Benchmark for BiMnO(PO4) (P21/c)

Volume. Calculations give 13.48 Å³/atom with r²SCAN+U. In the lab it is 13.35 Å³/atom (diffraction).